{"compound": "9R-ZnS", "space_group": "R3m", "method": "M05", "calculated band gap [eV]": 4.24, "observed": "ZnS (β, F-43m): band gap 3.54 eV (300 K)"}
{"compound": "Ga4Al3InAs6Sb2", "space_group": "Cm", "system": "+1.2% uniaxial strain along [100]", "method": "PBEsol", "calculated band gap [eV]": 0.25}
{"compound": "Y-Hg-Al compound Y3Hg4Al2", "space_group": "C2/m", "system": "constrained to the Y3Zn4Al2 lattice", "method": "HISS", "calculated band gap [eV]": 0.00}
{"compound": "V3Te2Se2", "space_group": "C2/m", "system": "spins ferromagnetic", "method": "PBEsol", "calculated band gap [eV]": 0.00}
{"compound": "barium lanthanum tantalum oxide (Ba2LaTaO6)", "space_group": "R-3", "method": "PBEsol", "remark": "doubtful: the cell's symmetry or starting geometry may have kept it from a lower structure", "calculated band gap [eV]": 3.66}
{"compound": "Zr3GeP", "space_group": "Cmcm", "method": "HSEsol", "calculated band gap [eV]": 0.00}
{"compound": "Ga2 In4 S1 Se5", "space_group": "P3m1", "method": "BLYP+D3(BJ)", "calculated band gap [eV]": 0.58}
{"compound": "Mg2 S1 Se4 Zn3", "space_group": "R3m", "method": "LDA", "calculated band gap [eV]": 1.33}
{"compound": "UAu2", "space_group": "Cmmm", "system": "+3% biaxial strain in the (001) plane", "method": "HSE06", "calculated band gap [eV]": 0.00}
{"compound": "Rh-Sn compound RhSn4", "space_group": "P3_121", "method": "r2SCAN+D3(BJ)-ATM", "calculated band gap [eV]": 0.00}
{"compound": "lithium gallium tin selenide (LiGaSnSe4)", "space_group": "Aem2", "method": "r2SCANh", "calculated band gap [eV]": 1.92}
{"compound": "La-Pt-Zn-Pd compound La4PtZn2Pd", "space_group": "Pmm2", "method": "HSE12s", "calculated band gap [eV]": 0.00}
{"compound": "ordered Cd0.5Zn0.5O", "space_group": "P3m1", "system": "-0.5% uniaxial strain parallel to [1-100]", "method": "r2SCAN", "calculated band gap [eV]": 0.25}
{"compound": "Y3GeS2", "space_group": "C2/c", "method": "vdW-DF3-opt2", "calculated band gap [eV]": 0.00}
{"compound": "zinc-blende SiGe", "space_group": "F-43m", "method": "PBE0", "calculated band gap [eV]": 1.76, "observed": "Si0.5Ge0.5 (alloy, amorphous): optical gap 1.45 eV (film, hydrogenated a-Si,Ge:H, about 50 at.% Ge, glow discharge, Tauc plot)"}
{"compound": "barium manganese sulfide (Ba3Mn2S6)", "space_group": "I4/mmm", "system": "FM spin arrangement", "method": "HSE06", "calculated band gap [eV]": 0.00}
{"compound": "C1 Pb5 Si10", "space_group": "P3m1", "method": "HSE06", "calculated band gap [eV]": 0.00}
{"compound": "cubic antiperovskite Ba3SnO", "method": "BLYP", "calculated band gap [eV]": 0.00}
{"compound": "As1 C1 F5 N2 O1 Se2", "space_group": "P2_1/c", "system": "constrained to the CAsF5N2OS2 lattice", "method": "HISS", "calculated band gap [eV]": 3.48}
{"compound": "SnTe2", "space_group": "Pa-3", "system": "-3% biaxial strain in the (111) plane", "method": "PBEsol", "calculated band gap [eV]": 0.00}
{"compound": "SrCoGaO6", "space_group": "P312", "method": "PBEsol+DMFT", "calculated band gap [eV]": 0.00}
{"compound": "hafnium iron silicide (HfFeSi)", "space_group": "P4/nmm", "method": "GAM", "remark": "doubtful: it relaxed to a cell whose proportions differ from the given one's by over 8%", "calculated band gap [eV]": 0.00}
{"compound": "Fe-Ir compound FeIr3", "space_group": "P6_3/mmc", "method": "HISS", "remark": "not the ground state", "calculated band gap [eV]": 0.00}
{"compound": "Fe5Ni6Ge", "space_group": "C2/m", "method": "HSE12s", "calculated band gap [eV]": 0.00}
{"compound": "Zr3Ti3Ir2", "space_group": "R32", "method": "HISS", "calculated band gap [eV]": 0.00}
{"compound": "thallium rubidium lithium telluride (TlRbLi2Te2)", "space_group": "P4mm", "method": "r2SCAN", "calculated band gap [eV]": 1.81}
{"compound": "Ta-W-Ni-Al compound TaWNiAl5", "space_group": "Pmm2", "method": "optPBE-vdW", "calculated band gap [eV]": 0.00}
{"compound": "indium tungsten oxide (In6WO12)", "space_group": "R-3", "system": "(11-20)-plane biaxial strain: -1.5%", "method": "CAM-B3LYP", "calculated band gap [eV]": 6.93}
{"compound": "CBr2Se4", "space_group": "Pna21", "method": "PBEsol", "calculated band gap [eV]": 1.19}
{"compound": "Zr-Pt-Ni-Pd compound Zr4Pt2NiPd", "space_group": "Pm", "method": "HSE06", "calculated band gap [eV]": 0.00}
{"compound": "Cr-Ni-Al compound Cr3NiAl4", "space_group": "P4/mmm", "method": "PBEsol+DMFT", "calculated band gap [eV]": 0.00}
{"compound": "beta-MgMoO4", "system": "+4.5% uniaxial strain parallel to [100]", "method": "vdW-DF3-opt1", "calculated band gap [eV]": 3.78, "observed": "MgMoO4 (C2/m): optical gap 4.97 eV (the energy at which the edge's Urbach tails converge, from 100 to 500 K, by optical absorption, on a single crystal)"}